formula & symmetry & system & functional & remark & result & expt. \\
\hline
Ru$_2$TiCN$_2$ & P-3m1 & - & r2SCAN+SOC & - & formation energy -0.16 eV per atom & - \\
ZnHgCd$_2$Se$_4$ & R3m & - & r2SCAN & - & density 6.105 g/cm³; mean distance to the nearest neighbour 2.582 Å; lattice constant a 4.252 Å; lattice constant c 42.04 Å; mean distance from the Se site to its 4 nearest neighbours 2.614 Å & - \\
KAsTe$_2$ & R3m & - & PBEsol & - & electron effective mass 0.11 electron masses & - \\
TaMg$_2$N$_3$ & Cmc2$_1$ & - & PET-MAD-S 1.6+D3(BJ) (machine-learned potential) & - & mean lattice thermal conductivity at 300 K 31.52 W/(m K); mean lattice thermal conductivity at 300 K with a single isotope of each element 32.33 W/(m K) & - \\
VRbOCl$_4$ & C2 & - & PET-OMat-S (machine-learned potential) & doubtful: it relaxed to a cell whose proportions differ from the given one's by over 8% & volume 29.8 Å³ per atom & - \\
PdRh$_2$Sb & I4/mmm & - & r2SCAN & - & density of states within about 0.2 eV of the Fermi level 0.926 states/eV per atom; mean Fermi velocity 3.389 10⁵ m/s; Drude plasma energy (mean over directions) 5.115 eV; Drude plasma energy (in the basal plane) 4.544 eV; Drude plasma energy (along c) 6.098 eV; resistivity times mean free path, ρλ (mean over directions) 9.204 10⁻¹⁶ Ω m² & - \\
CsCl-type cobalt aluminide & - & under +1.5% shear between [001] and [110] & HSE06 & - & density of states within about 0.2 eV of the Fermi level 0.199 states/eV per atom; mean Fermi velocity 3.566 10⁵ m/s; energy relative to the unstrained cell 1.331 meV/atom; shear stress 2.569 GPa & - \\
LiO & P42/mnm & -2% biaxial strain in the (001) plane & TASK & - & theoretical smallest direct gap 5.157 eV & unstrained LiO (P63/mmc): optical gap = 3.0 eV (powder, 295 K, UV/Vis diffuse reflectance) \\
NbCuNi6 & Cmmm & -3% biaxial strain in the (001) plane & HSE06 & - & theoretical band gap 0.00 eV & - \\
ZnMg$_5$O$_6$ & P-3m1 & pressure: 10 GPa & HSE06 & - & theoretical smallest direct gap 5.801 eV & - \\
BiTi$_2$ & I4/mmm & ε$_{biax}$ = +1% in the (100) plane & PBEsol & - & theoretical band gap 0.00 eV & - \\
BaCaH2O2At2 & Cm & - & HSE03 & - & theoretical band gap 3.40 eV & - \\
AgW$_2$Ta$_2$ & I4/mmm & using the Ta$_2$W$_2$Ru cell parameters & vdW-DF2 & - & lowest optical phonon at the zone centre (negative if imaginary) 97.85 cm⁻¹ & - \\
NiAs-type AlAs & P63/mmc & - & BEEF-vdW & without LO-TO splitting & highest zone-center phonon 388 cm⁻¹ & AlAs (zinc blende, F-43m): highest zone-centre phonon = 363 cm⁻¹ (Raman) \\
CuSbSn & F-43m & - & r2SCAN & without LO-TO splitting & highest zone-center phonon 103 cm⁻¹ & - \\
Mg$_2$SrSb$_2$O$_8$ & R-3 & - & PBEsol+D3(BJ) & - & hole mass (harmonic mean over directions) 2.574 m_e & - \\
Mg$_3$Sr$_2$O$_5$ & Immm & +0.8% [001] uniaxial strain & AK13 & - & mean electronic relative permittivity 3.199; long-wavelength refractive index (mean over directions) 1.789 & - \\
AlMo & Fd-3m & - & HSEsol & - & theoretical band gap 0.00 eV & - \\
Co2NbSi3 & P-4m2 & - & PET-OMat-S (machine-learned potential) & - & lowest optical phonon at the zone centre (negative if imaginary) 157.5 cm⁻¹ & - \\
Al$_2$Cu$_3$PdZr$_2$ & P3m1 & - & EAM (force field) & without LO-TO splitting & highest zone-center phonon 291 cm⁻¹ & - \\
PtCu3 & Pm-3m & +1% uniaxial strain along [110] & rMGGAC & doubtful: the run may have ended in a false, metastable or unconverged electronic or spin state & density of states within about 0.2 eV of the Fermi level 0.441 states/eV per atom; mean Fermi velocity 6.009 10⁵ m/s & - \\
HgCd$_5$Te$_6$ & P31m & - & r2SCAN & - & hole mass (harmonic mean over directions) 0.203 m_e; highest zone-centre vibration of the computed cell 149.7 cm⁻¹; energy of mixing from CdTe and HgTe in the P63mc structure 2.223 meV/atom & - \\
Cd$_4$MgSSe$_4$ & Imm2 & - & r2SCAN & - & electron effective mass 0.13 electron masses & - \\
ZnCdAl2Br8 & P1 & - & r2SCAN+D3(BJ) & - & theoretical band gap 3.28 eV & - \\